With PBEsol, we obtain for tetragonal Ru$_{3}$NbTa$_{2}$ in P4/mmm, no. 123 a formation energy of -0.27 eV per atom.
With PBE, we obtain for hexagonal Re$_{3}$Sb$_{2}$S$_{3}$ in P$\bar{6}$2m, no. 189 (remark: doubtful: it includes the strain energy of another functional's geometry) a formation energy of 0.42 eV per atom.
Calculations on tetragonal BaTe$_{3}$ (barium tritelluride) in P$\bar{4}$2$_{1}$m, no. 113 with r2SCAN yield a formation energy of -1.07 eV per atom.
Calculations on trigonal In$_{2}$ScN$_{3}$ in P3m1, no. 156 with LDA yield a formation energy of -0.80 eV per atom.
With PBE, we obtain for ScAlO3 in Pm-3m a formation energy of -2.82 eV per atom.
With LAK, we obtain for orthorhombic Au$_{2}$S$_{3}$ (gold(III) sulfide) in Fdd2, no. 43 (remark: doubtful: it includes the strain energy of another functional's geometry) a formation energy of -0.02 eV per atom.
Calculations on tetragonal GeBi$_{2}$Te$_{4}$ in I$\bar{4}$m2, no. 119 with LAK (remark: doubtful: it includes the strain energy of another functional's geometry) yield a formation energy of 0.10 eV per atom. When GeBi2Te4 (R-3m) is measured, the formation enthalpy is -149.8 kJ/mol, or -0.2218 eV/atom (298 K, EMF).
Calculations on corundum-type indium oxide with MACE-MPA-0 (machine-learned potential) yield a formation energy of -1.72 eV per atom. In the lab, In2O3 (R-3c) shows a formation enthalpy of -925.92 kJ/mol (α, 298 K).
Calculations on wurtzite SiGe in P6$_{3}$mc, no. 186 with PBE yield a formation energy of 0.04 eV per atom.
Calculations on orthorhombic AlLu$_{2}$LaO$_{6}$ in Pmn2$_{1}$, no. 31 with MACE-MPA-0 (machine-learned potential) yield a formation energy of -3.41 eV per atom.
With PBE+D3(BJ), we obtain for trigonal Ga$_{3}$InSe$_{3}$S in P3m1, no. 156 a formation energy of -0.55 eV per atom.
With LAK, we obtain for willemite-II silicon nitride (remark: doubtful: it includes the strain energy of another functional's geometry) a formation energy of -1.16 eV per atom. When Si3N4 (P63) is measured, the formation enthalpy is -828 kJ/mol (powder, 298.15 K, fluorine combustion calorimetry).